Q: What does PBEsol give for Ga5AlNP5 [Cm, monoclinic]?
A: The energy of formation is -0.35 eV per atom.

Task: estimate the HSE06 result for Cu2PdZn3 [P4/mmm, tetragonal].
Answer: energy of formation -0.31 eV per atom

Task: estimate the r2SCAN result for Sn2GeSi2 [R-3m, rhombohedral].
Answer: energy of formation 0.16 eV per atom

Task: estimate the rVV10 result for 1T-tin diselenide [P-3m1, trigonal].
Answer: energy of formation -0.30 eV per atom
In the lab, it shows a formation enthalpy of -121.34 kJ/mol, or -0.41919 eV/atom.

Q: What does r2SCAN give for InGaAs2 [Cm]?
A: The energy of formation is -0.39 eV per atom.

Task: estimate the MACE-MPA-0 (machine-learned potential) result for RbLuIn2I6 [R3, rhombohedral].
Answer: energy of formation -1.19 eV per atom

Task: estimate the vdW-DF-cx result for AgGaSnS4 [I-4, tetragonal] (remark: doubtful: it includes the strain energy of another functional's geometry).
Answer: energy of formation -0.51 eV per atom

Q: What does BEEF-vdW give for Zr3PdPt2Zn3In3 [Imm2] (remark: doubtful: it includes the strain energy of another functional's geometry)?
A: The energy of formation is -0.48 eV per atom.

Task: estimate the LDA result for NbV2C2 [R-3m, rhombohedral].
Answer: energy of formation -0.56 eV per atom

Q: What does RPA@r²SCAN give for V4N [Cmmm, orthorhombic]?
A: The energy of formation is -0.57 eV per atom.

Q: What does PET-OMAD-S (machine-learned potential) give for MgCd4Te5 [I-4m2]?
A: The energy of formation is -0.47 eV per atom.

Q: What does rMS-RPBEl give for hafnium silicate (HfSiO4) [P4/nbm, tetragonal]?
A: The energy of formation is -2.88 eV per atom.
Measurements on HfSiO4 (I41/amd) find a formation enthalpy of -2050 kJ/mol (powder, 298 K, drop solution calorimetry).

Task: estimate the LDA result for CsKBi2O4 [C2, monoclinic].
Answer: energy of formation -1.40 eV per atom

Task: estimate the r2SCAN result for RbLi2InBr5Cl [P1, triclinic].
Answer: energy of formation -1.67 eV per atom

Task: estimate the r2SCAN result for SrCaAg2 [P4/mmm, tetragonal].
Answer: energy of formation -0.26 eV per atom

Q: What does PBEsol give for Mg2CdZnS4 [Cm, monoclinic]?
A: The energy of formation is -1.07 eV per atom.